DFT results

| formula | symmetry | functional | remark | enthalpy of formation [eV atom⁻¹] | experiment |
|---|---|---|---|---|---|
| Sc6InGaAl4N12 | Cm | r2SCAN+rVV10 | doubtful: it includes the strain energy of another functional's geometry | -1.55 | - |
| delta-UO3 | - | SevenNet-0 (machine-learned potential) | - | -3.13 | formation enthalpy -3.133 eV/atom (298.15 K, evaluated calorimetric data) |
| AsSb2S4 | R-3m | r2SCAN+rVV10 | - | -0.14 | - |
| Na2AgCuTe2 | P-6m2 | DFT-PBEsol | - | -0.44 | - |